DFT results

1. rock salt yttrium mononitride [No. 225]: DFT (LDA) V/N 14.0 Å3/atom [expt.: volume = 14.65 Å³/atom (diffraction)]
2. rhombohedral potassium hexafluorotantalate(V) [No. 148]: PET-MAD-S 1.6+D3(BJ) (machine-learned potential) V/N 23.1 Å3/atom
3. monoclinic niobium diarsenide [No. 12], biaxial ε∥ = +1%, (001) plane: r2SCANh+SOC V/N 18.3 Å3/atom [expt.: unstrained NbAs2 (C2/m): volume = 18.01 Å³/atom (295 K, diffraction)]
4. hexagonal P4ReTa2W [No. 187]: SevenNet-l3i5 (machine-learned potential) V/N 15.3 Å3/atom
5. tetragonal AuV [No. 129], at 8 gigapascals: DFT (r2SCAN) V/N 14.9 Å3/atom
6. trigonal LaO6TaZr [No. 163]: DFT (r2SCAN) V/N 14.4 Å3/atom
7. monoclinic ordered Y2In0.5Ga1.5Se [No. 6]: hybrid DFT (HSE06) V/N 23.2 Å3/atom
8. trigonal AlBGa4Sb6 [No. 156]: PET-MAD-S 1.6 (machine-learned potential) V/N 27.1 Å3/atom